Simulation summary

At the MEAM (force field) level, L12 CoPt₃ shows an average volume per atom of 14.3 A^3/atom. In experiments on it, the volume is 14.06 Å³/atom (diffraction). At the PBEsol level, the (101) facet of Nb₂Ru₃Al (space group P4/mmm) (11.7 Å film) shows a surface energy of 2.99 J m⁻². According to HSE06, Pb_{Si} in CaAl₂Si₂ (space group P6₃/mmc) (1 in 12) has a N(E) within ~0.4 eV of EF of 0.116 states/eV per atom. At the optB86b-vdW+SOC level, the (001) surface of CmAs (space group Fm-3m) (8.7 Å film) shows a N(E) within ~0.2 eV of EF of 0.158 states/eV per atom, a highest spin moment of any atom of 6.465 Bohr magnetons and a magnitude of the largest atomic orbital magnetic moment of 0.111 Bohr magnetons. At the r²SCAN+SOC level, As_{Au} in NiAs-type AuSn (1 in 16) (remark: doubtful: it includes the strain energy of another functional's geometry) shows a substitution energy of 1.04 eV. At the SevenNet-0 (machine-learned potential) level, the (001) facet of NaCl-type neptunium monoantimonide (9.2 Å film) shows a surface energy of 0.66 J m⁻². According to LDA, a neutral Zn-on-Br antisite in a sheet of ZnBr2 (36-atom cell) (remark: doubtful) has an ionization potential (IP) of 5.16 eV. At the HSEsol level, a (10-10)-cut slab of Cs₂LaAgI₆ (about 7 Å thick, with Cl for the outermost I) shows an electron affinity (EA) of 1.91 eV. According to PBEsol, MgCu₃Ga₂ (space group P6₃/mmc) (remark: without LO-TO splitting) has an ω_max(Γ) of 260 1/cm. At the PBEsol+SOC level, the (100) facet of Mo₂CoNi (space group I4/mmm) (3.7 Å film) (remark: doubtful) shows a N(E) within ~0.2 eV of EF of 1.101 states/eV per atom. According to HSE06, the (11-20) facet of Ge₃SeTe₂ (space group P3m1) (10.2 Å film) has a theoretical bandgap energy of 1.06 eV. According to HSE06, barium zinc oxide (space group Pna2₁) has a ΔHf of -2.04 eV per atom. At the HSE06 level, the (100) facet of Mn₂Pt₅Zn (space group Pbam) (5.4 Å film) shows a work function φ of 4.61 eV. At the r²SCAN level, a neutral Ni vacancy in NiMn2O4 (space group Imma) (28-atom cell, from the pure elements) (remark: doubtful: two programs disagree under PBEsol) shows a defect formation energy of 2.73 eV. According to BEEF-vdW, the (100) surface of Mg7Sn (space group I4/mmm) (4.5 Å film) (remark: doubtful: it includes the strain energy of another functional's geometry) has a surface energy of 0.76 J m⁻². According to r²SCAN+D3(BJ), neutral Va_{Se} (site 3 of 10) in Ta₂TiPt₂Se₁₀ (space group P1) (30-atom cell) has an average displacement of first-nearest-neighbor atoms away from the defect site of 0.051 Å and a largest displacement of a host atom of 0.439 Å. At the PBEsol level, the (110) facet of V₅Cr₄ (space group I4/mmm) (6.1 Å film) shows a N(E) within ~0.2 eV of EF of 1.225 states/eV per atom. According to PET-OMat-S (machine-learned potential), Ti₅Co₆Ni (space group Immm) has a lowest optical-branch frequency at the BZ center (negative for an imaginary mode) of 108.3 1/cm. At the r²SCAN level, SrCd2Ge2 (space group I4/mmm) shows an a-axis lattice constant of 4.541 Å and a c lattice constant of 11.60 Å. Measurements on SrCd2Ge2 (I4/mmm) find a = 4.56, c = 11.63 Å (diffraction). At the HSE06 level, the (001) facet of Hf₂Au₃ (space group P4/nmm) (14.9 Å film) shows a theoretical bandgap energy of 0.00 eV. At the r²SCAN level, the (110) surface of RuRh2Co (space group P4/mmm) (5.6 Å film) shows a magnetization M of 0.63 μB per atom. At the r²SCAN level, Cl_{O} in La₃SnO (space group R-3m) (1 in 7) shows an a-axis lattice constant of 7.229 Å, a c lattice constant of 8.841 Å, a ⟨dNN⟩ (dopant site, 6-fold coordination) of 2.727 Å and a relative change in volume per atom of 2.937 %. At the HSEsol level, Cu₄In₃Sn₃Sb₂ (space group Cm) shows a N(E) within ~0.4 eV of EF of 0.314 states/eV per atom. According to r²SCAN+D3(BJ), Pb_{In} (site 3 of 3) in ordered In₀.₇₅Ga₀.₂₅Se (space group Cm) (1 in 12) (remark: doubtful) has a net spin magnetization integrated over the cell of 0.111 Bohr magnetons and a highest spin moment of any atom of 0.014 Bohr magnetons.